DFT results

Task: estimate the SevenNet-0 (machine-learned potential) result for NiAgIn4 (I422).
Answer: C$_{11}$ 64.74 GPa, C$_{12}$ 56.64 GPa, C$_{13}$ 50.37 GPa, C$_{33}$ 69.98 GPa and C$_{44}$ -1.48 GPa

Task: estimate the PET-MAD-S 1.6 (machine-learned potential) result for an Al$_{\mathrm{Si}}$ center (site 2 of 2) in trigonal SnSi$_{2}$Ge$_{3}$ (No. 156) (on 1 of 8 sublattice sites).
Answer: energy of substitution -0.2 eV

Task: estimate the r2SCAN+D3(BJ) result for a nanosheet of rhombohedral cadmium chloride (No. 166) (thickness of 2 layers) (remark: doubtful).
Answer: directional harmonic mean hole mass ⟨1/m$_{h}$*⟩⁻¹ 1.162 m_e

Task: estimate the MACE-MPA-0 (machine-learned potential) result for rhombohedral InGa$_{3}$SbP$_{3}$ (No. 160).
Answer: mean atomic volume 24 Å3/atom

Q: What does GGA-PBE give for Au3In2Bi (C2/m)?
A: The formation enthalpy is 0.0 eV/atom.

Q: What does r²SCAN give for triclinic Hf$_{2}$Sn$_{2}$TeS$_{3}$Se$_{4}$ (No. 1)?
A: The formation enthalpy is -0.8 eV/atom.

Task: estimate the PBE+D3(BJ) result for a nanosheet of 1T-tin disulfide (thickness of 4 layers).
Answer: electron affinity (EA) 5.2 eV
Experiment gives SnS2 (P-3m1) an electron affinity of 4.16 eV (single crystal, 300 K, slight surface contamination, possible band bending, XPS and IPES).

Task: estimate the GGA-PBE result for Li2MgC2O6 (R-3).
Answer: formation enthalpy -2.0 eV/atom

Task: estimate the GGA-PBEsol result for spinel magnesium orthosilicate.
Answer: Hill shear modulus 119.1 GPa, E$_{Hill}$ 294.0 GPa, C$_{11}$ 327.4 GPa, C$_{12}$ 113.0 GPa, C$_{44}$ 127.7 GPa and Poisson's ratio (Hill) 0.234
When it is measured, the shear modulus is 119 GPa (ringwoodite), the C11 is 327 GPa (single crystal, Brillouin scattering), the C12 is 112 GPa (ringwoodite, single crystal, 298 K, adiabatic) and the C44 is 126 GPa (single crystal, Brillouin scattering). When Mg2SiO4 (Pnma) is measured, the Young's modulus is 198 GPa (296 K, from the bulk modulus and Poisson's ratio measured by Chung) and the Poisson's ratio is 0.242 (296 K, quoted from Chung).

Q: What does r2SCAN+D3(BJ) give for a Se$_{\mathrm{Cl}}^{×}$ center in orthorhombic Al$_{2}$Se$_{2}$ClBr (No. 25) (-1.2% biaxial strain in the (001) plane of the ordered structure, 24-atom supercell, referenced to the pure elements) (remark: doubtful: it includes the strain energy of another functional's geometry)?
A: The formation energy is 2.3 eV.

Q: What does RPBE give for a Mo$_{\mathrm{Ni}}^{×}$ center in orthorhombic Mo-Pt-Ni compound MoPtNi (No. 44) (27-site supercell)?
A: The DOS within ~0.4 eV of E$_{F}$ is 0.725 states/eV per atom.

Task: estimate the r²SCAN result for the (100) surface plane of orthorhombic nickel palladium germanide NiPdGe$_{2}$ (No. 31) (5.3 Å thin film).
Answer: γ$_{surf}$ 1.3 J m-2

Task: estimate the HSE06@PBE result for orthorhombic magnesium zinc fluoride Mg$_{3}$ZnF$_{8}$ (No. 71).
Answer: calculated VBM–CBM gap 8.1 eV

Q: What does HSEsol give for monoclinic BiSb$_{5}$Te$_{9}$ (No. 8)?
A: The calculated minimum direct band gap is 0.382 eV.

Task: estimate the LDA result for a Sb$_{\mathrm{Si}}$ center in orthorhombic TiSi$_{2}$O$_{6}$ (No. 21) (dopant: Sb, 25%) (remark: doubtful).
Answer: net magnetic moment of the simulation cell (spin only) 0.920 μ_B

Task: estimate the GGA-PBE result for a sheet of NbS2.
Answer: E$_{vac}$ − E$_{F}$ 6.1 eV